Calculated properties

Task: estimate the DFT-LDA result for the (11-20) ordered Hg₀.₈Zn₀.₂S surface [R3m, no. 160] (8.3 Å film).
Answer: EA 4.95 eV

Task: estimate the MACE-MPA-0 (machine-learned potential) result for the neutral point defect V_Al in fluorite-type Al₂Cu (24-atom cell, Al-rich).
Answer: defect formation energy 1.76 eV

Task: estimate the HSE06@PBE result for zinc-blende GaP.
Answer: computed Eg 2.26 eV
In the lab, GaP (F-43m) shows a band gap of 2.26 eV (300 K).

Task: estimate the DFT (PBE) result for the Fe-Ni compound Fe₄Ni [Fmmm, no. 69].
Answer: computed Eg 0.00 eV

Task: estimate the r2SCAN meta-GGA result for a neutral Sb-on-Nb antisite in NbFeSb [F-43m] (24-atom cell, from the pure elements).
Answer: defect formation energy 1.94 eV

Q: What does DFT (PBE) give for a (11-20)-oriented surface of calcium indium aluminum oxide (CaInAlO₄) [R3m, no. 160] (8.5 Å film) (remark: doubtful: it includes the strain energy of another functional's geometry)?
A: The surface energy per unit area is 0.52 J/m².

Q: What does DFT (PBEsol) give for a (11-20)-oriented surface of strontium tin selenide (SrSnSe₂) [R-3m, no. 166] (6.6 Å film)?
A: The EA is 3.58 eV.

Task: estimate the PBE0@PBE result for the (110) surface of MgO [Fm-3m] (9.0 Å film).
Answer: EA 2.07 eV
When MgO (Fm-3m) is measured, the electron affinity is 1 eV.

Task: estimate the PET-OMat-S (machine-learned potential) result for a (100)-oriented surface of cobalt carbide (Co₂C) [Pnnm, no. 58] (6.5 Å film).
Answer: surface energy per unit area 2.25 J/m²

Q: What does DFT (PBE) give for Ru [Cmcm]?
A: The volume per atom is 13.8 Å^3/atom.
When Ru (P63/mmc) is measured, the volume is 13.55 Å³/atom (diffraction).

Task: estimate the DFT-LDA result for the point defect Lu_Sc in scandium niobium cobalt antimonide (ScNbCo₂Sb₂) [R3m, no. 160] (1 in 4).
Answer: computed largest gap near EF 0.933 eV and computed occupied-unoccupied gap 0.933 eV

Q: What does DFT (PBE) give for a (100)-oriented surface of titanium vanadium oxide (TiVO₄) [I-4m2, no. 119] (5.7 Å film)?
A: The surface energy per unit area is 0.49 J/m².

Task: estimate the SevenNet-l3i5 (machine-learned potential) result for ordered Ga₀.₅Al₀.₅InO₃ [R3, no. 146].
Answer: volume per atom 11.0 Å^3/atom

Q: What does PET-OMat-S (machine-learned potential) give for the point defect In_Ga (site 2 of 2) in scandium gallium aluminum oxide (ScGa₂AlO₆) [R3, no. 146] (1 in 8)?
A: The substitution energy E_sub is 1.09 eV.

Q: What does DFT (PBE) give for the (110) surface of RuNiAl2 [P4/mmm] (8.4 Å film)?
A: The D(E) averaged from about 0.2 eV below to about 0.2 eV above EF is 0.543 states/eV per atom.

Task: estimate the PET-OMAD-S (machine-learned potential) result for the (11-20) ordered Zr₀.₅Ti₀.₅C surface [R-3m, no. 166] (4.8 Å film).
Answer: surface energy per unit area 3.63 J/m²

Q: What does optB88-vdW give for the (100) MnP-type RhGe surface (11.3 Å film)?
A: The work function φ is 4.75 eV.

Task: estimate the DFT (PBE) result for Lu₄ScGaAl₂O₁₂ [R3, no. 146].
Answer: harmonic mean of the directional hole effective masses 1.847 m0

Q: What does r²SCAN+rVV10 give for a sheet of graphite (C) [P63/mmc] (2 layers) (remark: without LO-TO splitting)?
A: The highest phonon wavenumber at q = 0 (without LO–TO splitting) is 1605 cm^-1.

Task: estimate the r2SCAN meta-GGA result for the point defect Sn_Si (site 2 of 5) in ordered TiSi₀.₈₇₅Ge₀.₁₂₅ [C2/m, no. 12] (1 in 14) (remark: doubtful: it includes the strain energy of another functional's geometry).
Answer: substitution energy E_sub 1.06 eV

Task: estimate the DFT (PBEsol) result for the point defect Sc_Nb in yttrium niobium silicide (YNbSi₄) [C2, no. 5] (1 in 5).
Answer: substitution energy E_sub -0.45 eV

Q: What does DFT (PBEsol) give for the point defect Ga_Co in Fe-Co-Ni compound Fe₂CoNi [P4/mmm, no. 123] (12.5% Ga)?
A: The unit-cell edge length a is 3.522 angstrom, the lattice parameter c is 3.486 angstrom, the mean distance between the dopant and its 12 nearest neighbours is 2.514 angstrom and the relative change in mean atomic volume is 0.236 %.

Q: What does HSE06 hybrid DFT give for β-Si₃N₄ [P6₃/m, no. 176]?
A: The computed Eg is 5.67 eV.
In experiments on Si3N4 (amorphous), the band gap is 5.0 eV (stoichiometric).

Q: What does PBE0@PBE give for ordered Ga₀.₈Al₀.₂As [Cm, no. 8]?
A: The computed Eg is 1.68 eV.
Measurements on Ga0.8Al0.2As (alloy, F-43m) find a band gap of 1.76 eV (film, low temperature, -400 mV bias, photocurrent onset).

Q: What does r2SCAN meta-GGA give for SiC [Pm] (remark: doubtful: it includes the strain energy of another functional's geometry)?
A: The ΔEf is 0.43 eV/atom.
As measured, SiC (phase not stated) has a formation enthalpy of -15 kcal/mol (298 K).

Q: What does r2SCAN meta-GGA give for the (010) ordered Ga₀.₂₅Al₀.₇₅As surface [Cm, no. 8] (6.0 Å film) (remark: doubtful: it includes the strain energy of another functional's geometry)?
A: The surface energy per unit area is 0.80 J/m².

Task: estimate the DFT (PBEsol) result for ordered Zr₀.₅Ti₀.₅O₂ [P2/c, no. 13].
Answer: minimum atomic pair distance r_min 1.916 angstrom

Q: What does SevenNet-l3i5+D3(BJ) (machine-learned potential) give for BiSbSe3 [R3m]?
A: The incompressibility is 39 GPa.

Task: estimate the PBE+D3(BJ) result for MoSeTe [Pm, no. 6].
Answer: average spacing between neighboring layers 6.443 angstrom

Q: What does DFT (PBEsol) give for the (010) GeSi₃C₃Sn surface [Cm, no. 8] (10.3 Å film)?
A: The surface energy per unit area is 1.89 J/m².

Q: What does DFT (PBEsol) give for the neutral point defect V_Zn in Hg₂ZnSTe₂ [Imm2, no. 44] (30-atom cell)?
A: The computed occupied-unoccupied gap is 0.000 eV.

Task: estimate the r2SCAN meta-GGA result for a (110)-oriented surface of yttrium scandium nitride (Y₂Sc₃N₅) [I4/mmm, no. 139] (4.7 Å film).
Answer: EA 2.23 eV